First-principles data

We ran PBE on Si6GeC5 in P31m, no. 157 and found that its conduction-band effective mass is 0.32 m0.

When InCu2ScO4 in C2/m, no. 12 is calculated with PBEsol, the calculated band gap is 1.15 eV.

We ran PET-OMat-S (machine-learned potential) on Cu2NiNb in F-43m, no. 216 and found that its shear modulus (VRH average) is 25.97 GPa, its VRH Young's modulus is 74.11 GPa, its second-order elastic constant C11 is 246.9 GPa, its second-order elastic constant C12 is 93.62 GPa, its second-order elastic constant C13 is 168.0 GPa and its second-order elastic constant C33 is 173.0 GPa.

When VTaSc2O8 in I-4, no. 82 (biaxially strained by -1.5% in the (001) plane) is calculated with PBE0+D3(BJ)-ATM, the calculated band gap is 4.80 eV.

We ran PET-OMAD-S (machine-learned potential) on Ga2InBN4 in Pm, no. 6 and found that its mean atomic volume is 10.7 Å³ per atom.

When AlFeMnO4 in Pnma, no. 62 is calculated with PBE+U, the formation energy per atom is -2.37 eV atom⁻¹.

When Bi4S3Te3 in P2/m, no. 10 is calculated with r2SCAN+D3(BJ), the mh* (harmonic average over directions) is 0.227 m0.

In experiments on BaZrS3 (distorted perovskite, Pnma), the band gap is 1.81 eV (ceramic, 300 K, photoluminescence). When BaZrS3 (barium zirconium sulfide) in P6_3/mmc, no. 194 is calculated with HSE06+D3(BJ), the calculated band gap is 0.68 eV.